DFT results

Crystal & Space group & System & Functional & Remark & Result & lab value \\
\hline
vacancy-ordered double perovskite Cs₂HfCl₆ & - & - & GGA-PBE & - & isotropic Poisson ratio (VRH) 0.283; isotropic aggregate VP 1.976 km s⁻¹; polycrystalline shear wave velocity 1.087 km s⁻¹; Debye temperature from elastic constants 110.7 K & - \\
monoclinic Ga₂Al₂SnO₈ & C2/m, No. 12 & uniaxial strain ε = +1% along [001] & GGA-PBE & - & V/N 11 Å³ per atom & - \\
CoRhNiAl3 & P3m1 & on the lattice of IrRhNiAl3 & WC & - & calculated energy gap 0.0 eV & - \\
hexagonal TiMoCo₄ & P6̄m2, No. 187 & - & EAM (force field) & - & lowest zone-center optical phonon frequency (negative if imaginary) 47.06 cm-1 & - \\
In3GaAl2N6 & Cm & - & GGA-PBEsol & - & calculated energy gap 0.7 eV & - \\
TlGaSSe & - & two-dimensional (2D) nanosheet & HSE06 hybrid DFT & - & calculated energy gap 1.1 eV & - \\
monoclinic GeSi₇C₈ & Pm, No. 6 & - & GGA-PBEsol & doubtful & electron effective mass 0.32 m0 & - \\
orthorhombic Li₂TaNbO₆ & Pmm2, No. 25 & - & MACE-MPA-0 (machine-learned potential) & - & GH 53.09 GPa; Young's modulus E in the Hill approximation 135.4 GPa; isotropic Poisson ratio (VRH) 0.276; isotropic aggregate VP 5.912 km s⁻¹; polycrystalline shear wave velocity 3.291 km s⁻¹; Debye temperature from elastic constants 464.1 K & - \\
Bi₂S₃ & - & two-dimensional (2D) nanosheet & WC & - & lowest zone-center optical phonon frequency (negative if imaginary) 42.43 cm-1 & - \\
trigonal GeBiSb₃Te₇ & P3m1, No. 156 & uniaxial strain ε = -2.4% along [11̄00] & GLLB-SC & - & calculated energy gap 0.3 eV & - \\
Hg2SSe & P3m1 & +2.4% biaxial strain in the (0001) plane & Stillinger-Weber (force field) & without LO-TO splitting & highest-frequency Γ mode without LO–TO splitting 330 cm-1 & - \\
In2GeSiO7 & Cm & - & GGA-PBE & - & electron effective mass 0.29 m0 & - \\
LuOBiS2 & P4/nmm & - & MACE-MPA-0+D3(BJ) (machine-learned potential) & - & enthalpy of formation -1.9 eV per atom & - \\
CdSiO3 & R-3c & - & GGA-PBE & - & V/N 10 Å³ per atom & CdSiO3 (P21/c): volume = 12.62 Å³/atom (293 K, diffraction) \\
tetragonal RuCuAl₄ & P4/mmm, No. 123 & +0.75% equibiaxial strain in (110) & GGA-PBEsol & - & lattice constant a 4.271 Å; cell length c 5.431 Å; mass per unit volume 4.568 g/cm3; nearest-neighbor distance averaged over all atoms 2.522 Å; shortest Ru nearest-neighbour distance 2.518 Å; longest Ru bond length in the first coordination shell 2.716 Å & - \\
tetragonal Sr₂NbZrO₆ & P4/mmm, No. 123 & P = 15 GPa & AM05 & - & N(E) within ~0.2 eV of EF 0.186 states/eV per atom & - \\